Formula & Symmetry & experiment & Theory & Atomic volume [A^3/atom] \\
\hline
CaBi2Ta2O9 & Fmm2 & CaBi2Ta2O9 (Cmc21): volume = 13.21 Å³/atom (diffraction) & r²SCAN & 13.8 \\
tetragonal Zr2Co & I4/mcm & volume = 18.62 Å³/atom (diffraction) & r²SCAN & 18.4 \\
Mn2FeSbO6 & R3 & - & r2SCAN+rVV10 & 11.1 \\
triclinic ZnV2O6 (zinc metavanadate) & P-1 & ZnV2O6 (C2): volume = 11.07 Å³/atom (diffraction) & r²SCAN & 24.4 \\
rhombohedral Ti3Cu2As4 & R-3m & - & r²SCAN & 16.6 \\
tetragonal AcMnPO & P4/nmm & - & r²SCAN & 19.6 \\
trigonal RaBaTi2S6 & P3m1 & - & r²SCAN & 23.9 \\
orthorhombic AlSCl & Pca21 & - & r2SCAN+rVV10 & 23.7 \\
rhombohedral CsBrF2 & R-3m & - & r2SCAN+rVV10 & 22.6 \\
hexagonal CrAs (chromium arsenide) & P63/mmc & CrAs (Pnma): volume = 15.57 Å³/atom (diffraction) & r²SCAN & 16.7 \\
tetragonal KMg2PS & I4mm & - & r²SCAN & 25.2 \\
tetragonal FeGa2Se4 & P-42m & - & r2SCAN+rVV10 & 23.8 \\